Computed values

Formula	Symmetry	System	Method	Volume [Å³/atom]	lab value
AuSn8Sb	C222	+2.25% biaxial strain in the (001) plane	PET-OMAD-S (machine-learned potential)	27.0	-
NiPt	P3m1	-0.8% biaxial strain in the (11-20) plane	PET-OMat-S (machine-learned potential)	13.4	-
Fe2Ni	No. 164	-	EAM (force field)	10.9	-
fluorite-type CoSi2	-	-1.5% biaxial strain in the (001) plane	AM05	12.3	unstrained CoSi2 (Fm-3m): volume = 12.87 Å³/atom (diffraction)